DFT results

cubic perovskite CsCdF3 in Pm-3m, +2% biaxial strain in the (001) plane by HSE06@PBE → computed smallest valence-to-conduction band gap at the same k-point 6.423 eV
cubic BaF2 in Fm-3m, pressurized to 12 GPa by GW (G0W0@LDA) → computed smallest valence-to-conduction band gap at the same k-point 10.76 eV; vs expt.: BaF2 (Fm-3m) at ambient pressure: smallest direct gap 11.0 eV (far-UV reflectance)
wurtzite BP, pressurized to 8 GPa by PBE+D3 → computed smallest valence-to-conduction band gap at the same k-point 2.794 eV; vs expt.: BP (F-43m): smallest direct gap 4.25 eV (film, photo- and electroreflectance)
SiS2 in P3221 by SCAN → computed smallest valence-to-conduction band gap at the same k-point 3.025 eV